Simulation summary

| Compound | Space group | System | Method | Remark | Result | lab value |
|---|---|---|---|---|---|---|
| Au4PdY | R3m, No. 160 | - | PET-MAD-S 1.6 (machine-learned potential) | - | volume 19.1 Å³ per atom | - |
| In2ScYN4 | I4/mmm, No. 139 | at 4 GPa | HSE | - | calculated band gap 1.10 eV | - |
| Ca4AsSe2Cl | I4/mmm | - | MVS | doubtful | CBM effective mass 0.42 m_0 | - |
| wolframite-type nickel(II) molybdate | - | -2.4% uniaxial strain along [100] | GGA-PBEsol | not the ground state | wavenumber of the lowest-lying optical phonon at the Brillouin zone centre (negative if imaginary) 114.1 cm-1 | - |
| Sn2HfO6 | P-31m, No. 162 | -1.2% uniaxial strain along [0001] | r²SCAN | - | energy relative to the unstrained structure 0.886 meV/atom; applied uniaxial stress (σ > 0 for tension) -1.941 GPa | - |
| AgCa3 | Pm-3m, No. 221 | - | vdW-DF3-opt1 | - | density of states within about 0.2 eV of the Fermi energy 0.955 states/eV per atom; mean carrier speed at the Fermi energy 2.906 10⁵ m/s | - |
| VSc3P4 | P3m1, No. 156 | - | GGA-PBEsol | - | elastic modulus C33 217.5 GPa; elastic modulus C44 101.6 GPa; ν (Hill average) 0.243; aggregate compressional wave velocity V_P 7.523 km/s; transverse sound velocity v_t of the polycrystalline aggregate 4.385 km/s; Debye temperature (elastic) 564.1 K | - |
| HgCu2SiS4 | I-42m, No. 121 | - | GGA-PBEsol | without LO-TO splitting | highest Γ-point phonon frequency 500 cm-1 | - |
| PbAgKF6 | P312, No. 149 | - | SevenNet-0 (machine-learned potential) | - | Voigt–Reuss–Hill shear modulus 7.72 GPa; Hill Young's modulus E_H 21.01 GPa; elastic modulus C11 41.57 GPa; elastic modulus C12 28.72 GPa; elastic modulus C13 17.82 GPa; elastic modulus C33 27.30 GPa | - |
| Zn2Sc | P-3m1, No. 164 | - | GGA-PBEsol | - | wavenumber of the lowest-lying optical phonon at the Brillouin zone centre (negative if imaginary) 85.93 cm-1 | - |
| Cs2H4AsP | Imm2, No. 44 | - | r²SCAN | - | ε(0) 9.2 | - |
| Mg2ZnTe3 | P63/mcm | - | r²SCAN | - | wavenumber of the lowest-lying optical phonon at the Brillouin zone centre (negative if imaginary) 56.27 cm-1; directionally averaged lattice thermal conductivity κ_L at 300 K 1.837 W/(m K); phonon thermal conductivity κ_ph in the plane normal to c at 300 K 1.758 W/(m K); lattice thermal conductivity κ_L along c at 300 K 1.996 W/(m K); average lattice thermal conductivity of the isotopically pure crystal at 300 K 1.862 W/(m K) | - |
| Al2BaSe4 | I422, No. 97 | - | TASK | doubtful | harmonic mean of the directional hole effective masses 1.702 m_0 | - |
| AgPd | P-6m2, No. 187 | - | optB88-vdW | - | volume 16.5 Å³ per atom | - |
| columbium | Fddd, No. 70 | - | SevenNet-l3i5 (machine-learned potential) | - | volume 18.7 Å³ per atom | Nb (Im-3m): volume = 18.07 Å³/atom (diffraction) |
| CuBa4NaC2O10 | I-42m, No. 121 | at 3 GPa | DD-RSH-CAM | - | calculated direct band gap 5.812 eV | - |
| Nb3TaAs2P2 | Cm, No. 8 | -3.6% biaxial strain in the (001) plane, other dimensions held | HSE | - | calculated band gap 0.00 eV | - |
| TaHfCN | Pmma, No. 51 | - | OFR2 | - | density of states within about 0.2 eV of the Fermi energy 0.277 states/eV per atom | - |
| Y4O | Pm-3m, No. 221 | - | vdW-DF3-opt2 | - | volume 23.6 Å³ per atom | - |
| sodium sulfhydrate | R3m, No. 160 | - | HSE | - | volume 17.3 Å³ per atom | - |
| Hf4N3 | I4/mmm, No. 139 | - | PET-MAD-S 1.6 (machine-learned potential) | - | heat of formation -1.69 eV/atom | - |
| Ga4LaSr | I-4m2, No. 119 | on the lattice of SrLaSi4 | rMS-RPBEl | - | density of states within about 0.2 eV of the Fermi energy 0.728 states/eV per atom | - |
| CaSr2Ra3Se3Te3 | Cm, No. 8 | - | N12 | - | mean clamped-ion dielectric constant 5.764; directionally averaged long-wavelength refractive index 2.401 | - |
| Ga2RuLi | Fm-3m, No. 225 | - | HSE | - | density of states within about 0.2 eV of the Fermi energy 0.336 states/eV per atom; mean carrier speed at the Fermi energy 8.718 10⁵ m/s | - |